| formula | space group | system | functional | average volume per atom [A^3/atom] | expt. |
|---|---|---|---|---|---|
| InGaAlSb3 | P3m1 | uniaxial strain ∥ [1-100]: +0.75% | PET-OMat-S (machine-learned potential) | 32.3 | - |
| Sn3SiC4 | P-43m | (001) plane strained biaxially by +1.6% | LAK | 15.1 | - |
| silicon carbide | P3m1 | - | PBE | 10.9 | SiC (R3m): volume 10.33 Å³/atom (diffraction) |
| epsilon-cobalt monosilicide | - | pressurized to 2 GPa | MACE-MPA-0 (machine-learned potential) | 10.7 | - |
| CdSb-type zinc monoantimonide | - | pressurized to 8 GPa | PET-OMat-S (machine-learned potential) | 22.3 | ZnSb (Pbca) at ambient pressure: volume 24.41 Å³/atom (diffraction) |
| Cu2ScAlO4 | P2/m | - | SevenNet-0 (machine-learned potential) | 11.6 | - |
| face-centered cubic nickel | - | - | PBEsol | 10.4 | volume 10.94 Å³/atom (293 K, diffraction) |
| hexagonal iron germanide | P6/mmm | non-spin-polarized | PBEsol | 13.7 | FeGe (P213): volume 12.89 Å³/atom (diffraction) |
| La2PtO4 | I4/mmm | - | PBEsol | 14.8 | - |
| AgMo7 | Im-3m | - | SCAN | 15.7 | - |
| Ge13Si3 | Cm | - | PET-OMat-S (machine-learned potential) | 23.1 | - |
| MgCdTe2 | P3m1 | - | PET-MAD-S 1.6 (machine-learned potential) | 34.5 | - |
| carbon | Fd-3m | pressurized to 6 GPa | r2SCAN | 5.6 | C (Fd-3m) at ambient pressure: volume 5.67 Å³/atom (diffraction) |
| BeCdNCl | P3m1 | pressurized to 5 GPa | PW91 | 16.4 | - |
| Mg4Se3Te | Cm | - | PBEsol | 27.8 | - |
| ZnHgS2 | P4/mmm | - | PET-MAD-S 1.6 (machine-learned potential) | 18.8 | - |
| Rb2PbCdBr6 | P4/mmm | at 1.5 GPa | PET-MAD-S 1.6 (machine-learned potential) | 35.5 | - |
| TaSi3C4 | P3m1 | uniaxial strain ∥ [11-20]: -1.5% | PET-MAD-S 1.6 (machine-learned potential) | 11.2 | - |
| GeSiO4 | Pmma | - | r2SCAN | 18.7 | - |
| PtNi4CuAl6 | Pm | uniaxial strain ∥ [010]: +1.5% | PBE | 12.8 | - |
| In2CS | P3m1 | - | PET-OMAD-S (machine-learned potential) | 20.6 | - |
| Sr3Hf2ZrO9 | P4/mmm | - | PBE | 14.3 | - |
| TaNb2C3 | P-6m2 | - | PET-OMAD-S (machine-learned potential) | 11.3 | - |
| Nb7Pt6 | R-3m | - | PBEsol | 16.5 | - |
| CoPt3Cu2 | P3m1 | (11-20) plane strained biaxially by -1.5% | PET-OMat-S (machine-learned potential) | 13.6 | - |
| CuBiH4 | Cmmm | - | PBE+D3(BJ) | 11.0 | - |
| rock-salt RbCl | Fm-3m | - | PBEsol | 35.0 | volume 35.60 Å³/atom (diffraction) |
| CaAgP | P-62m | +0.5% uniaxial strain along [0001] | PET-OMat-S (machine-learned potential) | 20.3 | unstrained CaAgP (P-62m): volume 19.93 Å³/atom (diffraction) |
| Si2GeSn | P-4m2 | - | PBE | 24.9 | - |
| Sr2NbTiO6 | P4/mmm | uniaxial strain ∥ [001]: -1% | PBE | 12.8 | - |
| sillimanite (Al2SiO5) | Pnma | - | rigid-ion Morse (force field) | 10.0 | volume 10.35 Å³/atom (diffraction) |
| Ga7N2P3As2 | Imm2 | - | GFN1-xTB (tight binding) | 19.8 | - |